Simulation summary

At the GGA-PBE level, ordered In₀.₅Ga₀.₅P₀.₅As₀.₅ in Pmm2, #25 (+2.4% uniaxial strain along [010]) shows an a-axis lattice constant of 4.109 Å, a b-axis lattice constant of 4.237 Å, a lattice constant c of 5.819 Å, a volumetric mass density of 4.760 g/cm^3, a mean nearest-neighbour distance of 2.496 Å and a shortest As–X distance (X in the first shell) of 2.520 Å. According to rev-vdW-DF2, WReS4 in P-6m2 (at 6 GPa) has a total magnetic moment per atom of 0.00 Bohr magnetons per atom. At the optB88-vdW level, monoclinic HfO₂ shows a calculated bandgap energy of 3.93 eV. Measurements on it find a band gap of 6.0 eV (monoclinic, approximate). According to GFN1-xTB (tight binding), ordered Sn₀.₅Ge₀.₅ in C2/m, #12 has a V/N of 19.8 Å³/atom. According to HSE, ordered Cd₀.₇₅Zn₀.₂₅Se in P3m1, #156 (+3% uniaxial strain along [11-20]) has a calculated bandgap energy of 1.64 eV. At the PBE+D3(BJ) level, Sb₂Te₃ in Immm, #71 (at 2 GPa) shows a volumetric mass density of 7.040 g/cm^3, a mean nearest-neighbour distance of 3.044 Å and a minimum Sb–neighbor distance d_min of 3.006 Å. Measurements on Sb2Te3 (R-3m) at ambient pressure find a density of 6.5 g/cm³ (300 K). According to GGA-PBE, orthorhombic BaTiO₃ (+1% biaxial strain in the (010) plane) has a V/N of 13.9 Å³/atom. As measured, unstrained BaTiO3 (Amm2) has a volume of 12.87 Å³/atom (diffraction). According to r²SCAN, BaPbHfZrO6 in Pmmm (remark: doubtful) has an electron effective mass of 0.65 mₑ. According to GGA-PBEsol, cubic perovskite BaZrO₃ has a V/N of 14.6 Å³/atom. Measurements on it find a volume of 14.73 Å³/atom (diffraction). According to PET-MAD-S 1.6 (machine-learned potential), Pb₃Zn₂SeTe₄ in C2/m, #12 (-0.8% uniaxial strain along [100]) has an energy relative to the unstrained structure of 0.109 meV atom⁻¹ and a uniaxial stress (tension positive) of -0.134 GPa. According to GGA-PBEsol, ordered AlAs₀.₅Sb₀.₅ in R3m, #160 (+2% uniaxial strain along [11-20], other dimensions held) has a softest optical mode frequency at q = 0 (negative if unstable) of 56.96 cm-1. According to SevenNet-0 (machine-learned potential), ordered Sn₀.₂₅Ge₀.₇₅O₂ in Pmmm, #47 has a V/N of 10.5 Å³/atom.